Within PBEsol, fcc Pd is found to have an elastic tensor component C44 of 74.83 GPa, a Poisson's ratio (Voigt–Reuss–Hill average) of 0.384, a polycrystalline longitudinal sound velocity of 4.749 km s⁻¹, a polycrystalline shear wave velocity of 2.058 km s⁻¹ and a Debye characteristic temperature from elastic data of 283.7 K. Measurements on it find a C44 of 71.2 GPa (single crystal), a Poisson's ratio of 0.39 (fcc), a longitudinal speed of sound of 4540 m/s, or 4.54 km/s (fcc, 293 K), a transverse speed of sound of 1900 m/s (fcc) and a Debye temperature of 274 K (low-temperature value).
ScSnSe₂I (I4̄m2, #119) was studied in PBE (remark: doubtful), where its εs equals 34.
Cu₂HfVO₄ (P4/mmm, #123) (under 8 GPa pressure) was studied in SevenNet-l3i5 (machine-learned potential), where its average volume per atom equals 10 A^3/atom.
Ga₅AlP₆ (Cm, #8) (-2% strain applied along the [010] axis) was studied in PET-MAD-S 1.6 (machine-learned potential), where its average volume per atom equals 20 A^3/atom.
HgTe (F4̄3m, #216) (+0.8% strain applied along the [110] axis) was studied in LDA, where its energy difference ΔE with respect to the unstrained lattice equals 0.263 meV/atom and its applied uniaxial stress (σ > 0 for tension) equals 0.309 GPa.
Within PBEsol, CuCo₃ (P6̄m2, #187) (under 20 GPa pressure) is found to have an average volume per atom of 10 A^3/atom.
Within PBE, Ge₂N₂O (Cmc2₁, #36) (under biaxial strain of +2.4% in the (100) plane, other dimensions fixed) is found to have a theoretical lowest direct band-gap energy E_dir of 2.261 eV.
Within r2SCAN+D3(BJ), ReSTe (P6̄m2, #187) is found to have a lattice parameter a of 3.363 angstrom, a cell parameter along the c axis of 12.97 angstrom, a volumetric mass density of 9.042 g/cm³ and a mean nearest-neighbour (NN) spacing of 2.547 angstrom.
IF₃ (Cmc2₁, #36) was studied in HSE06@PBE, where its theoretical band-gap energy equals 3.2 eV.
Within PET-OMat-S (machine-learned potential), AlF3 (Pm-3m) (started as Pm-3m) is found to have an average volume per atom of 12 A^3/atom. In experiments on AlF3 (R-3c), the volume is 10.92 Å³/atom (diffraction).
Within PBE, a two-dimensional crystal of CdSiSeTe₂ (uniaxially strained in-plane by -1%, normal to a shortest lattice vector) (remark: doubtful) is found to have an electron work function of 4.6 eV.
rhombohedral GeSb₂Te₄ was studied in r2SCAN+rVV10 (remark: doubtful: it includes the strain energy of another functional's geometry), where its ΔHf equals 0.0 eV/atom. When GeSb2Te4 (R-3m) is measured, the formation enthalpy is -79.14 kJ/mol (layered tetradymite-like, 298 K, silver-saturated, extrapolated from 455-505 K, EMF of galvanic cells).
Within MS2, Cu₆SeS₅ (P3m1, #156) is found to have a N(E) within ~0.4 eV of EF of 0.315 states/eV per atom.
Within PBE+D3(BJ), ZrVO₄ (P3̄m1, #164) is found to have an average volume per atom of 13 A^3/atom.
Within LAK, VWO₄ (Cmmm, #65) (under 5 GPa pressure) is found to have a net magnetization of 0.4 μ_B/atom.
Within PBEsol, Ag₆TeSe₅ (P3m1, #156) (+1.5% strain applied along the [0001] axis) is found to have a lattice parameter a of 4.275 angstrom, a cell parameter along the c axis of 18.96 angstrom, a volumetric mass density of 6.470 g/cm³, a mean nearest-neighbour (NN) spacing of 2.540 angstrom, a d_min(Ag–first shell) of 2.551 angstrom and a longest Ag bond length in the first coordination shell of 2.722 angstrom.